formula, symmetry, system, theory, volume [Å³/atom], experimental value
Cu2SnBr6, "R-3, no. 148", -, r2SCAN+D3(BJ), 27.0, -
Sc3AgAl3Ge2, "P-62m, no. 189", -, PET-OMAD-S (machine-learned potential), 17.7, -
Li7TaO6, "R3, no. 146", -2.4% (0001) biaxial strain, DFT-PBEsol, 8.9, -
AgIn2SbTe2, "I-4m2, no. 119", -, DFT-PBEsol, 33.6, -
ZrS2, "P63mc, no. 186", +1.2% uniaxial deformation along [0001], PET-OMat-S+D3(BJ) (machine-learned potential), 22.3, -
Mg2BeSe3, "Cc, no. 9", -, r2SCAN+D3(BJ)-ATM, 22.6, -
In2Al5As4P3, "R3m, no. 160", -0.5% (0001) biaxial strain, DFT-r2SCAN, 23.1, -
Ca2PdAu, "Fm-3m, no. 225", -1% (110) biaxial strain, DFT-PBEsol, 21.6, -
SnB2TiO6, "R-3, no. 148", -, HISS, 11.1, -
Ge2Bi2S5, "P-3m1, no. 164", -, DFT (LDA), 21.9, -
ordered In0.5Ga0.5P, "Cmmm, no. 65", under 6 GPa, DFT (LDA), 21.8, -
Hf2NbBi, P4/mmm, -, AM05, 21.1, -
TaTiZnGa, "I-4m2, no. 119", -, PET-MAD-S 1.6 (machine-learned potential), 15.5, -
BaAg2GeS4, "I222, no. 23", -, DFT-PBEsol, 22.9, BaAg2GeS4 (I-42m): volume = 23.36 Å³/atom (diffraction)
WRu3, P63/mmc, -, SevenNet-l3i5 (machine-learned potential), 14.4, -
Cd2HgSe3, Cm, -, DFT-PBEsol, 28.4, -
TbAgTe2, P-421m, at 1.5 GPa, DFT-PBEsol, 27.5, -
CaAu2Si, "R-3m, no. 166", -, r2SCAN+SOC, 20.9, -
Pd, -, -1.5% (111) biaxial strain, rMS-RPBEl, 14.6, unstrained Pd (Fm-3m): volume = 14.71 Å³/atom (diffraction)
InAl2Se3, "C2/m, no. 12", -, rVV10, 27.4, -
HfTa2W3, "Amm2, no. 38", -, DFT-PBEsol, 17.0, -
Sc3Sb2Te, "P-3m1, no. 164", -, r2SCAN+SOC, 25.5, -
ZrCo2P2, "P-3m1, no. 164", under 4.5 GPa, DFT-PBEsol, 13.4, -
Hf2ZnIn, P4/mmm, -, PET-OMAD-S (machine-learned potential), 19.1, -
BaZrAs2O8, "C2/m, no. 12", -, DFT-r2SCAN, 16.0, -
ScTeBr, "C2/m, no. 12", -, BEEF-vdW, 38.3, -
Cl3F, "Cmc21, no. 36", under 4 GPa, PBEsol+D3, 18.1, -
CaLaSi2, "Pmc21, no. 26", -, DFT-PBEsol, 23.9, -
YBiO3, "R-3, no. 148", -, DFT-PBEsol, 15.2, -
WCu2Al, "P4/mmm, no. 123", -, DFT-PBEsol, 13.0, -
SrZn2O3, "Immm, no. 71", -, DFT (LDA), 11.7, -
SrCO3, "C2/m, no. 12", -, DFT-HSE06, 13.7, SrCO3 (Pnma): volume = 12.84 Å³/atom (diffraction)